Calculated properties

We ran DFT (LDA) on Cl4Sn (space group P-43m, #215) and found that its volume per atom is 26 Å³ per atom.

We ran PET-OMAD-S (machine-learned potential) on Al3GaP4 (space group P-43m, #215) and found that its volume per atom is 20 Å³ per atom.

When Mo2TaW (space group P2/m, #10) is calculated with EAM (force field), the volume per atom is 16 Å³ per atom.

We ran MACE-MPA-0+D3(BJ) (machine-learned potential) on AlGaP2 (space group Cm, #8) (ordered Cm structure with 44% unlike-atom pairs) and found that its volume per atom is 20 Å³ per atom.

When Ba2ZrSnO6 (space group P4/mmm) (+1.2% biaxial strain in the (001) plane) is calculated with DFT (PBE), the volume per atom is 15 Å³ per atom.

We ran GFN1-xTB (tight binding) on nevskite (BiSe) and found that its volume per atom is 27 Å³ per atom. In experiments on BiSe (Fm-3m), the volume is 26.87 Å³/atom (diffraction).

We ran Stillinger-Weber (force field) on CdS3Zn2 (space group I-4m2, #119) (-1% equibiaxial strain in (001)) and found that its volume per atom is 21 Å³ per atom.

We ran GFN1-xTB (tight binding) on Co4GeSi3 (space group R3, #146) (pressure: 1.5 GPa) and found that its volume per atom is 12 Å³ per atom.

We ran EAM (force field) on MgTa (space group Pm-3m, #221) and found that its volume per atom is 20 Å³ per atom.

We ran PBE+D3(BJ) on VSn3S4Se4 (space group P-3m1) (-1% uniaxial strain along [1-100]) and found that its volume per atom is 22 Å³ per atom.

We ran DFT (PBEsol) on FePd (space group Pm-3m, #221) (remark: not the ground state) and found that its volume per atom is 14 Å³ per atom.

When hexagonal La2O2S (space group P-3m1, #164) is calculated with SevenNet-0 (machine-learned potential), the volume per atom is 20 Å³ per atom. Measurements on it find a volume of 19.70 Å³/atom (diffraction).

When Bi2Br2MnV (space group Pm, #6) is calculated with DFT (PBEsol) (remark: not the ground state), the volume per atom is 25 Å³ per atom.

When B2CoNi3 (space group C2, #5) is calculated with DFT (PBE), the volume per atom is 9 Å³ per atom.

We ran EAM (force field) on AlCo3 (space group Immm, #71) and found that its volume per atom is 12 Å³ per atom.

We ran r²SCAN+D3(BJ) on GaS (space group P-6m2, #187) (-1.5% equibiaxial strain in (0001)) and found that its volume per atom is 21 Å³ per atom. Measurements on unstrained GaS (P63/mmc) find a volume of 21.57 Å³/atom (diffraction).

When TiSiO4 (space group P2) (-2.4% uniaxial strain along [010]) is calculated with DFT (PBEsol), the volume per atom is 16 Å³ per atom.

When K2Mg5Sn3 (space group I4/mmm) is calculated with PET-OMAD-S (machine-learned potential), the volume per atom is 28 Å³ per atom.

We ran DFT (r2SCAN) on NbO3Pb (space group Pm-3m, #221) and found that its volume per atom is 13 Å³ per atom.

When AlRh (space group P3m1, #156) is calculated with MACE-MPA-0 (machine-learned potential), the volume per atom is 15 Å³ per atom.

When Ge2PbSi (space group P-4m2, #115) (-0.5% [110] uniaxial strain) is calculated with PET-MAD-S 1.6 (machine-learned potential), the volume per atom is 26 Å³ per atom.

When Al4Co (space group Ccce, #68) is calculated with DFT (PBE), the volume per atom is 17 Å³ per atom.

When AlAsInP (space group R3m, #160) is calculated with DFT (PBEsol), the volume per atom is 24 Å³ per atom.

When C16 Zr2Ni (space group I4/mcm) (+0.8% biaxial strain in the (001) plane) is calculated with BLYP, the volume per atom is 19 Å³ per atom. Experimentally, unstrained Zr2Ni (I4/mcm) has a volume of 18.47 Å³/atom (diffraction).